Simulation summary

DFT (r2SCAN) gives ordered Sn0.5Ge0.5 (F-43m) a mean atomic volume of 28.8 Å³ per atom.

DFT (PBE) predicts that NiAs-type MnSe (+2% isotropic strain within the (0001) plane) has a mean atomic volume of 19.6 Å³ per atom. Measurements on unstrained MnSe (P63mc) find a volume of 24.70 Å³/atom (diffraction).

SevenNet-l3i5 (machine-learned potential) predicts that the strontium lead tin oxide Sr2PbSnO6 (Fm-3m) has a mean atomic volume of 14.9 Å³ per atom.

DFT (PBE) gives WZ InP a mean atomic volume of 26.4 Å³ per atom. Experimentally, InP (F-43m) has a volume of 25.03 Å³/atom (diffraction).

DFT (PBEsol) predicts that cubic CsPbF3 has a mean atomic volume of 22.3 Å³ per atom. As measured, it has a volume of 21.77 Å³/atom (diffraction).

optB88-vdW gives ordered Sn0.5Si0.125Ge0.375 (Cm) (+1.5% isotropic strain within the (001) plane) a mean atomic volume of 30.7 Å³ per atom.

DFT (PBE) gives the titanium tin sulfide TiSnS4 (Imma) a mean atomic volume of 22.6 Å³ per atom.

DFT (PBE) predicts that NiSi2 (Fm-3m) (-1% biaxial strain in the (111) plane) has a mean atomic volume of 13.3 Å³ per atom. Experiment gives unstrained NiSi2 (Fm-3m) a volume of 13.17 Å³/atom (diffraction).

DFT (PBEsol) gives chalcopyrite LiInTe2 (I-42d) (+1.5% biaxial strain in the (001) plane) a mean atomic volume of 33.3 Å³ per atom.

PET-MAD-S 1.6+D3(BJ) (machine-learned potential) gives In6TeSe2S3 (Cm) (uniaxially strained by -2.4% along [100]) a mean atomic volume of 28.5 Å³ per atom.

PBE+D3(BJ) gives Ag2TeO3 (Pma2) a mean atomic volume of 14.8 Å³ per atom. In the lab, Ag2TeO3 (P21/c) shows a volume of 15.13 Å³/atom (diffraction).

GFN1-xTB (tight binding) predicts that ZrMoS4 (P-6m2) (+0.8% uniaxial strain along [0001]) (remark: doubtful: it relaxed to a cell whose proportions differ from the given one's by over 8%) has a mean atomic volume of 19.6 Å³ per atom.

MACE-MPA-0+D3(BJ) (machine-learned potential) gives ordered ZnS0.25Se0.75 (Cc) a mean atomic volume of 22.0 Å³ per atom.

DFT (PBEsol) gives intermetallic Zr3Sn (Fm-3m) (uniaxially strained by +4.5% along [111]) a mean atomic volume of 21.8 Å³ per atom. In the lab, unstrained Zr3Sn (Pm-3n) shows a volume of 22.31 Å³/atom (diffraction).

optB86b-vdW gives 1T-PtTe2 a mean atomic volume of 25.1 Å³ per atom. When it is measured, the volume is 24.43 Å³/atom (diffraction).

PBE+D3(BJ) predicts that NaCuH2S2 (Pccm) (remark: doubtful: it relaxed to a cell whose proportions differ from the given one's by over 8%) has a mean atomic volume of 15.4 Å³ per atom.

DFT (LDA) predicts that Sn2SeCTe5 (P3m1) (pressurized to 2 GPa) has a mean atomic volume of 25.6 Å³ per atom.

GFN1-xTB (tight binding) gives Ga4As3Sb (Cm) (+0.5% biaxial strain in the (001) plane) a mean atomic volume of 25.4 Å³ per atom.

DFT (PBEsol) predicts that CaZn2PBi (Pmmm) has a mean atomic volume of 22.8 Å³ per atom.

DFT (PBE) gives andalusite (Al2SiO5) (-2.25% isotropic strain within the (001) plane) a mean atomic volume of 10.7 Å³ per atom. Measurements on unstrained Al2SiO5 (Pnnm) find a volume of 10.69 Å³/atom (diffraction).

PET-MAD-S 1.6 (machine-learned potential) predicts that Ga6N5P (P3m1) (+3% biaxial strain in the (0001) plane) has a mean atomic volume of 13.1 Å³ per atom.

PBE+D3(BJ) predicts that AsTaF8 (Cmmm) (pressurized to 1 GPa) has a mean atomic volume of 14.4 Å³ per atom.

PBE+D3(BJ) predicts that the lithium indium bromide LiInBr4 (P3m1) has a mean atomic volume of 25.5 Å³ per atom.

DFT (PBE) gives AlInGa6Sb6As2 (Imm2) a mean atomic volume of 29.3 Å³ per atom.

DFT (PBE) gives barium monoferrite (BaFe2S4) (I4/m) (+0.8% isotropic strain within the (001) plane) a mean atomic volume of 22.7 Å³ per atom.

PET-OMAD-S (machine-learned potential) predicts that D023 ZrAl3 (I4/mmm) has a mean atomic volume of 17.0 Å³ per atom. As measured, it has a volume of 17.26 Å³/atom (diffraction).

DFT (PBEsol) gives ordered Mo3Ga0.5Al0.5 (Pm-3) a mean atomic volume of 14.9 Å³ per atom.

MACE-MPA-0 (machine-learned potential) gives the indium copper oxide InCu3O2 (Pmma) (pressurized to 8 GPa) (remark: doubtful: it relaxed to a cell whose proportions differ from the given one's by over 8%) a mean atomic volume of 13.5 Å³ per atom.

GFN1-xTB (tight binding) gives WZ InAs a mean atomic volume of 28.1 Å³ per atom. Experimentally, InAs (F-43m) has a volume of 27.79 Å³/atom (diffraction).

SevenNet-l3i5 (machine-learned potential) gives the indium gallium aluminum nitride InGaAl2N4 (P-42m) a mean atomic volume of 12.1 Å³ per atom.

PET-OMat-S (machine-learned potential) gives the tantalum niobium oxide TaNbO5 (I4mm) (pressurized to 4 GPa) a mean atomic volume of 18.9 Å³ per atom.

DFT (r2SCAN) gives intermetallic Ti2TaCo3 (Cm) (uniaxially strained by -0.8% along [001]) a mean atomic volume of 13.3 Å³ per atom.